Simulation summary

Within r²SCAN, UWN4 (P4/mmm, No. 123) (+1.5% biaxial strain in the (001) plane) (remark: without LO-TO splitting) is found to have a highest Γ-point phonon frequency of 738 cm⁻¹. Co2Ni2CuAl5 (P2/m) was studied in SevenNet-l3i5 (machine-learned potential) (remark: without LO-TO splitting), where its highest Γ-point phonon frequency equals 354 cm⁻¹. KNa2Bi (Pmmn, No. 59) was studied in GGA-PBEsol (remark: without LO-TO splitting), where its highest Γ-point phonon frequency equals 178 cm⁻¹. Mg2Lu2O5 (P63/mmc) was studied in MACE-MPA-0 (machine-learned potential) (remark: without LO-TO splitting), where its highest Γ-point phonon frequency equals 635 cm⁻¹. La2ScFeO6 (P-6m2, No. 187) was studied in SevenNet-0 (machine-learned potential) (remark: without LO-TO splitting), where its highest Γ-point phonon frequency equals 651 cm⁻¹. YTaO4 (Cmc21) was studied in SevenNet-l3i5 (machine-learned potential) (remark: without LO-TO splitting), where its highest Γ-point phonon frequency equals 884 cm⁻¹. In experiments on YTaO4 (M fergusonite (monoclinic)), the highest zone-centre phonon is 825 cm⁻¹ (Raman-active modes only, Raman spectroscopy). Hf2ZrNi4Ge2Si2 (Immm, No. 71) was studied in GGA-PBEsol (remark: without LO-TO splitting), where its highest Γ-point phonon frequency equals 410 cm⁻¹. Within rVV10, CS2 (P42/mnm, No. 136) (at 1 GPa) (remark: without LO-TO splitting) is found to have a highest Γ-point phonon frequency of 1483 cm⁻¹. Measurements on CS2 (Cmce) at ambient pressure find a highest zone-centre phonon of 1530 cm⁻¹ (ATR infrared). Within GGA-PBEsol, BaPbTa2S6 (P4/mmm, No. 123) (remark: without LO-TO splitting) is found to have a highest Γ-point phonon frequency of 446 cm⁻¹. Ni3Sb4 (C2/m, No. 12) was studied in MACE-MPA-0 (machine-learned potential) (remark: without LO-TO splitting), where its highest Γ-point phonon frequency equals 188 cm⁻¹. Within N12, MgAc2O4 (I4/mmm, No. 139) (remark: without LO-TO splitting) is found to have a highest Γ-point phonon frequency of 655 cm⁻¹. Within MACE-MPA-0 (machine-learned potential), Fe3Cu2 (P-3m1, No. 164) (remark: without LO-TO splitting) is found to have a highest Γ-point phonon frequency of 272 cm⁻¹. CoNiPd4 (Amm2, No. 38) was studied in PET-OMat-S (machine-learned potential) (remark: without LO-TO splitting), where its highest Γ-point phonon frequency equals 231 cm⁻¹. Within GGA-PBEsol, K2I3BrF2 (I4mm, No. 107) (remark: without LO-TO splitting) is found to have a highest Γ-point phonon frequency of 294 cm⁻¹. SrLuFe2O5 (P4/mmm) was studied in GGA-PBEsol (remark: without LO-TO splitting), where its highest Γ-point phonon frequency equals 625 cm⁻¹. Within r²SCAN, U2SbN2 (P-3m1, No. 164) (remark: without LO-TO splitting) is found to have a highest Γ-point phonon frequency of 439 cm⁻¹. CdZn3S2Te2 (R3m, No. 160) was studied in Stillinger-Weber (force field) (remark: without LO-TO splitting), where its highest Γ-point phonon frequency equals 435 cm⁻¹. Nb4MnCrB4 (P4/m, No. 83) was studied in GGA-PBEsol (remark: without LO-TO splitting), where its highest Γ-point phonon frequency equals 687 cm⁻¹. Within r²SCAN, Pb3SSe2 (P-3m1, No. 164) (-0.75% biaxial strain in the (0001) plane) (remark: without LO-TO splitting) is found to have a highest Γ-point phonon frequency of 205 cm⁻¹. Within SevenNet-l3i5 (machine-learned potential), RbKLiP (P21/m) (remark: without LO-TO splitting) is found to have a highest Γ-point phonon frequency of 466 cm⁻¹. Within GGA-PBEsol, Ti3Pt2Ni (P21/m, No. 11) (remark: without LO-TO splitting) is found to have a highest Γ-point phonon frequency of 281 cm⁻¹. RbTlHg2Sb2 (P-3m1) was studied in GGA-PBEsol (remark: without LO-TO splitting), where its highest Γ-point phonon frequency equals 133 cm⁻¹. Hf6NiAs2 (P-62m, No. 189) was studied in SevenNet-l3i5 (machine-learned potential) (remark: without LO-TO splitting), where its highest Γ-point phonon frequency equals 221 cm⁻¹. Mg3NbAu4 (P4/mmm, No. 123) was studied in HSE (remark: without LO-TO splitting), where its highest Γ-point phonon frequency equals 261 cm⁻¹.